Calculated properties

Mn₂ZnCoGe₂ (manganese zinc cobalt germanide) (P-6m2, no. 187) by r2SCAN -> density of states within about 0.2 eV of the Fermi energy 0.524 states/eV per atom, spin polarization P close to the Fermi level -18.87 %, maximum atom-resolved spin moment 3.348 μB
SrTiO₃ (STO) (P4mm, no. 99) by PBE -> direction-averaged optical dielectric constant 6.128, mean long-wavelength refractive index 2.475, optical anisotropy Δn (ne − no) -0.030 [observed: SrTiO3 (Pm-3m): electronic permittivity = 6.1 (refractive index squared); SrTiO3 (cubic, Pm-3m): refractive index = 2.41 (298 K); SrTiO3 (phase not stated): size of the birefringence = 0.0024 (single crystal, fully 18O-substituted, approximate low-temperature maximum, under 1.40 kV/cm along [110], rotating analyzer)]
FeNiSi₂ (iron nickel silicide) (P2₁, no. 4) by PBE -> minimum first-shell coordination distance d_min of Fe 2.286 Å, d_max from Fe to its first coordination shell 2.804 Å
Sc2Sb2S3Te3 (Cm) by PET-OMat-S (machine-learned potential) -> mean atomic volume 30 A^3/atom
intermetallic LiRuZn₂ (Fm-3m, no. 225) by PBE -> density ρ 7.245 g/cm^3, mean nearest-neighbor separation 2.610 Å, cell length a 6.027 Å, average of the 8 shortest interatomic distances from the Zn site 2.610 Å
TaSi₃C₂Ge₂ (P3m1, no. 156) by rev-vdW-DF2 -> density ρ 6.034 g/cm^3, mean nearest-neighbor separation 2.068 Å, cell length a 3.135 Å, c lattice constant 14.05 Å, mean distance between the Ta site and its first-shell neighbors 2.314 Å
B20 CoGe (P213), at 15 GPa by r2SCAN (remark: without LO-TO splitting) -> highest optical phonon frequency at Γ 335 cm⁻¹
spinel Y₂CdS₄ (Fd-3m, no. 227), at 0.5 GPa by PBEsol -> mean atomic volume 24 A^3/atom
GaAl₂N₃ (gallium aluminum nitride) (Immm, no. 71), biaxially strained by +1% in the (001) plane by PBE (remark: without LO-TO splitting) -> highest optical phonon frequency at Γ 621 cm⁻¹
SrCaZr2O6 (P4/mmm) by r2SCAN -> theoretical E_gap 3.9 eV
Ba₂ZnOsO₆ (barium zinc osmium oxide) (Fm-3m, no. 225) by PBEsol -> net spin moment 0.2 μ_B/atom
CaSrTi2O6 (Fm-3m) by MACE-MPA-0 (machine-learned potential) -> mean atomic volume 12 A^3/atom
Hf3Ta2Al3 (P63/mcm) by PBE -> density of states within about 0.4 eV of the Fermi energy 0.649 states/eV per atom
HfZrTi₂S₈ (hafnium zirconium titanium sulfide) (Pm, no. 6) by GW (G₀W₀@PBE) -> theoretical direct band gap 1.309 eV
quartz-type germania by revPBE -> mean atomic volume 15 A^3/atom [observed: volume = 13.53 Å³/atom (diffraction)]
AsNbO₄ (Pmn2₁, no. 31), +2.4% strain applied along the [001] axis by HSE06@PBE -> theoretical direct band gap 4.149 eV
2H-SnS2 (P-3m1), -1.2% biaxial strain in the (0001) plane by HSE06 -> theoretical E_gap 2.2 eV [observed: unstrained SnS2 (P-3m1): band gap = 2.34 eV (indirect absorption edge at 5-300 K)]
PdCo₃Si₄ (palladium cobalt silicide) (R3, no. 146) by GFN1-xTB (tight binding) -> elastic stiffness coefficient c44 59.47 GPa, νH 0.349, longitudinal wave velocity of the polycrystalline aggregate 5.944 km s⁻¹, transverse elastic wave velocity in the polycrystal 2.864 km s⁻¹, Debye temperature from elastic wave velocities 415.4 K
tetragonal cuprous sulfide, -0.5% strain applied along the [110] axis by PBEsol -> theoretical E_gap 0.6 eV [observed: unstrained Cu2S (chalcocite, orthorhombic): band gap = 1.2 eV (direct)]
SnGe₇ (tin germanide) (R3m, no. 160) by revTPSS -> density of states within about 0.2 eV of the Fermi energy 0.048 states/eV per atom
Co₃NiSi₄ (cobalt nickel silicide) (R3, no. 146) by revPBE -> density of states within about 0.2 eV of the Fermi energy 0.392 states/eV per atom
Cs₃Cl₂Br (P-6m2, no. 187) by PET-MAD-S 1.6 (machine-learned potential) -> mean atomic volume 44 A^3/atom
Sr₂HfTaO₆ (strontium hafnium tantalum oxide) (I4/m, no. 87) by SevenNet-0 (machine-learned potential) (remark: without LO-TO splitting) -> highest optical phonon frequency at Γ 670 cm⁻¹
ScRh₆C₂Se₂ (Pm, no. 6), biaxially strained by +2% in the (010) plane by PBEsol -> mean atomic volume 14 A^3/atom